DFT results

Be2Zn2TeS3 (Cm) was studied in HSE06 (remark: doubtful), where its effective mass of electrons equals 0.40 m₀.
Co3Ni2Mn (No. 12) was studied in MEAM (force field), where its G_VRH equals 80.32 GPa, its Young's modulus (Voigt–Reuss–Hill average) equals 211.7 GPa, its isotropic Poisson ratio (VRH) equals 0.318, its polycrystalline longitudinal elastic wave velocity v_l equals 5.892 km/s, its polycrystalline shear wave velocity equals 3.045 km/s and its elastic-constant Debye temperature T_D equals 454.2 K.
CoIr2W (No. 38) was studied in HSE06 (remark: doubtful), where its E_f equals -0.30 eV/atom.
Ti (Im-3m) was studied in PET-MAD-S 1.6 (machine-learned potential), where its atomic volume equals 17.3 A^3/atom. Measurements on it find a volume of 17.68 Å³/atom (298 K, diffraction).
Within r2SCAN, IrSc3O6 (No. 148) (+0.5% (0001) biaxial strain) is found to have a strain perpendicular to the (0001) plane of -0.643 %.
Within PBEsol, ZrIrCo4 (F-43m) is found to have a magnetization M of 1.00 μB per atom.
Within PBEsol, Pd3Si (No. 221) (constrained to the Ni3Si lattice) is found to have a DOS within ~0.2 eV of E_F of 0.248 states/eV per atom, a mean Fermi velocity ⟨v_F⟩ of 3.426 10⁵ m/s, a G_VRH of 229.7 GPa, a Young's modulus (Voigt–Reuss–Hill average) of 626.2 GPa, a C11 of 949.5 GPa and a C12 of 670.2 GPa.
Within PBEsol, Al4AgPt2Co (No. 47) is found to have a magnetization M of 0.09 μB per atom.
C10H24N2NiO6 (C2) (at 1 GPa) was studied in r2SCAN+rVV10, where its lowest q = 0 optical phonon frequency ν_opt (minus sign if imaginary) equals -56.18 cm-1.
Within MACE-MPA-0 (machine-learned potential), Al3CuCo3W (No. 99) is found to have an atomic volume of 12.7 A^3/atom.
Within r2SCAN+D3(BJ), Mg2Ga2S5 (P-3m1) (+2% biaxial strain in the (0001) plane) is found to have an energy difference ΔE with respect to the unstrained lattice of 7.316 meV/atom and a mean in-plane stress σ_∥ (positive = tensile) of 2.943 GPa.
TlBiF6 (No. 225) (+2.4% [001] uniaxial strain, lateral dimensions fixed) was studied in HSE06, where its effective mass of electrons equals 0.42 m₀.
Within r2SCAN, NiPtCo2 (No. 38) (ε_biax = -4.5% in the (100) plane, all other strains zero) is found to have a maximum local spin moment of 1.952 Bohr magnetons.
Within SevenNet-l3i5 (machine-learned potential), Pd5Pt2 (No. 12) is found to have a G_VRH of 57.99 GPa, a Young's modulus (Voigt–Reuss–Hill average) of 158.4 GPa, an isotropic Poisson ratio (VRH) of 0.366, a polycrystalline longitudinal elastic wave velocity v_l of 4.400 km/s, a polycrystalline shear wave velocity of 2.025 km/s and an elastic-constant Debye temperature T_D of 272.6 K.
Within LDA, V2CrS4 (No. 2) is found to have a magnetization M of 0.00 μB per atom.
Within PBEsol, Co3CuNi4 (Cm) (+3% biaxial strain in the (001) plane) is found to have a magnetization M of 0.94 μB per atom.
CuBaPS4 (No. 82) (+3% (001) biaxial strain) was studied in PET-OMAD-S (machine-learned potential), where its energy difference ΔE with respect to the unstrained lattice equals 7.111 meV/atom and its mean in-plane stress σ_∥ (positive = tensile) equals 1.618 GPa.
Ru2B3 (No. 194) (under 15 GPa) was studied in LDA, where its DOS within ~0.2 eV of E_F equals 0.192 states/eV per atom.
Au5Si (C2/m) was studied in SevenNet-l3i5 (machine-learned potential), where its G_VRH equals 10.92 GPa, its Young's modulus (Voigt–Reuss–Hill average) equals 31.62 GPa, its isotropic Poisson ratio (VRH) equals 0.448, its polycrystalline longitudinal elastic wave velocity v_l equals 2.708 km/s, its polycrystalline shear wave velocity equals 0.835 km/s and its elastic-constant Debye temperature T_D equals 108.3 K.
Heusler SnRu2Zr was studied in LDA, where its bulk modulus K equals 224 GPa.
SnCd2Pb2Se5 (No. 2) was studied in SG4, where its effective mass of electrons equals 0.29 m₀.
Within r2SCAN+rVV10, Ga4Fe3Mn (No. 123) (constrained to the MnFe3Al4 lattice) (remark: doubtful: the cells may be in different spin or electronic states, so their differences needn't come from the stated change) is found to have a DOS within ~0.2 eV of E_F of 0.828 states/eV per atom, a near-E_F spin polarization of -57.77 %, a maximum local spin moment of 3.170 Bohr magnetons and an orbital magnetic moment of the most magnetic element of 0.019 Bohr magnetons.
Within PBEsol, Zn2Ru4HfGe (No. 123) is found to have a DOS within ~0.2 eV of E_F of 0.979 states/eV per atom, a G_VRH of 97.32 GPa, a Young's modulus (Voigt–Reuss–Hill average) of 254.4 GPa, a C11 of 360.8 GPa, a C12 of 120.2 GPa and a C13 of 175.0 GPa.
F (No. 166) (under 6 GPa) was studied in DD-RSH-CAM, where its theoretical E_g^dir equals 11.94 eV.
Nb3Ti3Ge4 (No. 38) was studied in r2SCAN, where its maximum first-shell bond length around niobium equals 2.742 Å.
Mn (Im-3m) (at 10 GPa) was studied in r2SCAN (remark: doubtful), where its magnetization M equals 1.21 μB per atom.
CoNiSn2 (P21/m) was studied in PET-OMat-S (machine-learned potential) (remark: without LO-TO splitting), where its highest phonon wavenumber at q = 0 (without LO–TO splitting) equals 227 cm-1.
Within r2SCAN+rVV10, HfZrSe2Te2 (No. 10) is found to have a ⟨d⟩ from the Hf site to its 6 NNs of 2.809 Å.
Within rVV10, Pd6CoFe (No. 123) (-0.75% (001) biaxial strain) is found to have a magnetization M of 0.90 μB per atom.
Within PBEsol, CsGeS3 (P-1) is found to have an atomic volume of 28.6 A^3/atom.
Within MS2, NaCaSb (F-43m) is found to have a strong-absorption onset (α = 10 μm⁻¹) of 2.308 eV, an optical reflectivity at a wavelength of 589 nm of 29.38 %, a n at 589 nm of 3.364, an absorption index k at 589 nm of 0.091, a n at 193 nm of 0.999 and an absorption index k at 193 nm of 1.339.
Within rVV10, C14H10Sb4 (No. 2) (remark: doubtful: the k-mesh, or the interpolation on it, may be too coarse) is found to have a G_VRH of 9.65 GPa and a Young's modulus (Voigt–Reuss–Hill average) of 24.81 GPa.